ZrTiAs2 [R-3m] / OFR2 / mean atomic volume 18.5 Å³/atom
Ba2CaTe3 [P-3m1] / DFT (r2SCAN) / mean atomic volume 40.0 Å³/atom
BaIn2Te4 [I422] / MACE-MPA-0 (machine-learned potential) / mean atomic volume 39.5 Å³/atom
Ba2Nb2O7 [C2/m], pressure: 8 GPa / hybrid DFT (HSE06) / mean atomic volume 15.4 Å³/atom
MgPtPdGe [Pmmm] / DFT-LDA / mean atomic volume 14.7 Å³/atom
CsHF [C2/m] / DFT (PBEsol) / mean atomic volume 22.8 Å³/atom
B7P2As3Sb2 [R3m], (11-20) biaxial strain, ε = +3.6% / CAM-B3LYP / mean atomic volume 15.2 Å³/atom
BeHg3S4 [I-42m] / r2SCAN0+SOC / mean atomic volume 21.9 Å³/atom
TaNb3BC3 [Cm] / DFT (r2SCAN) / mean atomic volume 11.0 Å³/atom
YZrAs [I4/mmm] / PET-OMat-S (machine-learned potential) / mean atomic volume 22.3 Å³/atom
Cu2Sn [Fd-3m] / PET-OMat-S (machine-learned potential) / mean atomic volume 16.0 Å³/atom
Ti3Mo2Si2C7 [R3m], -2.25% biaxial strain in the (0001) plane / SevenNet-0 (machine-learned potential) / mean atomic volume 12.0 Å³/atom
Heusler TiFe2Sn / PET-OMat-S (machine-learned potential) / mean atomic volume 13.8 Å³/atom [experiment: volume = 13.96 Å³/atom (diffraction)]
Pb2ZrNbO6 [R3m] / r2SCAN-L / mean atomic volume 14.1 Å³/atom
BaMgAl [I4/mmm] / DFT (PBEsol) / mean atomic volume 30.8 Å³/atom
In2GaP2Sb [I-4m2], pressure: 1 GPa / PET-OMat-S (machine-learned potential) / mean atomic volume 27.0 Å³/atom